MS1 gives a neutral H interstitial in Pt2NiZn (P4/mmm) (32-atom cell) a mean density of states in a window of roughly ±0.4 eV centred on E$_F$ of 0.537 states/eV per atom, a spin polarisation of the electronic states near the Fermi level of -34.07 %, a total magnetization of the cell of 10.13 μB and a largest local magnetic moment (spin contribution) of 0.996 μB.

mBJ gives CuO$_7$P$_2$Zn (C2/c, no. 15) a largest local magnetic moment (spin contribution) of 0.852 μB.

r2SCAN+D3(BJ) gives the (11$\bar{2}$0) surface of potassium iridium sulfide KIrS$_2$ (R$\bar{3}$m, no. 166) (5.6 Å thick film) a work function of 3.54 eV.

r2SCAN-L predicts that the intermetallic FeCo$_5$Al$_6$ (010) surface (Cmmm, no. 65) (18.0 Å thick film) has a work function of 4.78 eV.

r2SCAN predicts that intermetallic Nb$_2$Mn$_3$Al (P6$_3$/mmc, no. 194) has a bulk modulus B$_0$ of 111 GPa.

LDA predicts that a neutral P monovacancy (next to 2 Al and 2 In) in AlAs$_2$In$_4$P$_3$ (Imm2, no. 44) (30-atom simulation cell, with respect to the elemental phases) (remark: doubtful: it includes the strain energy of another functional's geometry) has an E$_f$ of 3.25 eV.

rVV10 predicts that a 2D slab of copper molybdenum selenide Cu$_2$MoSe$_4$ (I$\bar{4}$2m, no. 121) (thickness 1 layer) has a ΔE$_f$ of -0.19 eV per atom.

HSE06 gives a film with its surfaces parallel to the (010) planes of osmium ditelluride (ca. 13 Å thick, outermost tellurium exchanged for sulfur) (remark: doubtful: this k-mesh is coarse for a metal) a work function of 4.77 eV.

PBEsol gives the barium magnesium silver germanide BaMgAgGe$_2$ (I$\bar{4}$m2, no. 119) a bulk modulus B$_0$ of 57 GPa.

HSE06 gives the lanthanum zinc nickel germanide LaZnNiGe$_2$ (I$\bar{4}$m2, no. 119) a theoretical VBM–CBM gap of 0.00 eV.

PBEsol gives a (10-10) film of Ca2Au6Sb (about 11 Å thick (on the ordered crystal's own axes)) a unit-cell edge length a of 5.460 angstrom, a b-axis lattice constant of 6.350 angstrom, a nearest-neighbor distance averaged over all atoms of 2.791 angstrom and a vertical height h between the lowest and highest atoms of 9.371 angstrom.

r2SCAN gives Cs2BaCd2Se4 (C2/m) a ΔE$_f$ of -1.40 eV per atom.

HSE06 predicts that neutral Pd on the Se site in palladium selenide Pd$_3$Se$_2$ (R32, no. 155) (supercell of 45 atoms) has a mean density of states in a window of roughly ±0.4 eV centred on E$_F$ of 0.379 states/eV per atom.

r2SCAN predicts that the Ba$_2$CrFO$_3$ (100) surface (P4/nmm, no. 129) (9.8 Å thick film) has a largest local magnetic moment (spin contribution) of 2.463 μB.

HSE06 gives the (010) surface of Y6CSe5 (C2/m) (11.9 Å film) a mean density of states in a window of roughly ±0.2 eV centred on E$_F$ of 0.566 states/eV per atom.

vdW-DF-cx predicts that L12 MnPt$_3$ has a mean density of states in a window of roughly ±0.4 eV centred on E$_F$ of 0.835 states/eV per atom, a spin polarisation of the electronic states near the Fermi level of 35.36 % and a largest local magnetic moment (spin contribution) of 3.795 μB. As measured, MnPt3 (Pm-3m) has an ordered moment of 3.6 μB (for Mn, 77 K, neutron diffraction with magnetization).

r2SCAN+D3(BJ) gives the (100) surface of RbAgO2 (C2/c) (6.5 Å film) a valence band maximum below the vacuum level of 3.17 eV.

PBEsol predicts that a neutral In monovacancy (13-fold site) in intermetallic Zr$_4$MoIn$_3$ (P4/mmm, no. 123) (supercell of 32 atoms) has a mean density of states in a window of roughly ±0.4 eV centred on E$_F$ of 0.663 states/eV per atom.

HSE12s gives the (010) surface of strontium indium arsenide Sr$_3$In$_2$As$_4$ (C2/m, no. 12) (8.7 Å thick film) a valence band maximum below the vacuum level of 4.00 eV.

MS-PBEl predicts that the intermetallic NbSn (001) surface (Cmcm, no. 63) (11.1 Å thick film) (remark: doubtful: it includes the strain energy of another functional's geometry) has a surface energy γ of 2.00 J/m².

HSE06 gives Br incorporated on the B sublattice (5-fold site) in magnesium tetraboride (Pnma, no. 62) (1/32 substitution) an energy of substitution of 5.69 eV.

r2SCAN+D3(BJ) gives the (010) surface of LaAuS2 (C2/m) (11.5 Å film) a CBM depth below vacuum of 3.49 eV.

HSE06 gives the (100) surface of PtZn3 (Pmmn) (8.7 Å film) a work function of 4.76 eV.

HSE06+D3(BJ) gives Bi incorporated on the S sublattice (site 4 of 4) in tantalum tungsten sulfide TaWS$_4$ (R3m, no. 160) (1/16 substitution) (remark: doubtful: it includes the strain energy of another functional's geometry) an energy of substitution of 2.36 eV.

r2SCAN predicts that Ag substituting for Mn in rock-salt MnN (Fm-3m) (1 in 16) (remark: not the ground state) has a unit-cell edge length a of 4.234 angstrom, a doped-site bond distance d$_{avg}$, averaged over the 6 nearest neighbours of 2.298 angstrom and a change in average atomic volume of 2.855 %.

HISS gives neutral Te on the P site in GeLa$_4$PTe$_2$ (P2/m, no. 10) (supercell of 32 atoms) a mean density of states in a window of roughly ±0.4 eV centred on E$_F$ of 0.282 states/eV per atom.

PET-OMat-S (machine-learned potential) predicts that P incorporated on the N sublattice (site 1 of 2) in N$_3$OTi$_8$ (C2/m, no. 12) (1/9 substitution) has an energy of substitution of 2.65 eV.

BEEF-vdW gives neutral Ti on the Al site in intermetallic Ti$_2$PtAl$_3$ (P6$_3$/mmc, no. 194) (supercell of 36 atoms) (remark: doubtful) a total magnetization of the cell of 6.089 μB.

PBEsol gives intermetallic Fe$_4$Pt$_5$Ni (P4/mmm, no. 123) a unit-cell edge length a of 2.685 angstrom and a cell parameter along the c axis of 18.45 angstrom.

r2SCAN gives Sn incorporated on the Ge sublattice in palladium germanide Pd$_7$Ge (Fm$\bar{3}$m, no. 225) (1/4 substitution) an energy of substitution of -0.65 eV.

r2SCAN gives intermetallic Co$_6$Pd$_3$PtNi$_6$ (Fmm2, no. 42) a mean density of states in a window of roughly ±0.4 eV centred on E$_F$ of 0.887 states/eV per atom, a spin polarisation of the electronic states near the Fermi level of -70.02 %, a largest local magnetic moment (spin contribution) of 2.087 μB and an energy of mixing ΔE$_{mix}$ (reference states: Co$_3$Pt$_2$Ni$_3$ and Co$_3$Pd$_2$Ni$_3$, both in space group Pmmm) of 0.828 meV per atom.

HSE06 predicts that a neutral Pt-on-Cu antisite in Pt2CuAl6 (Immm) (36-atom cell) has a mean density of states in a window of roughly ±0.4 eV centred on E$_F$ of 0.338 states/eV per atom.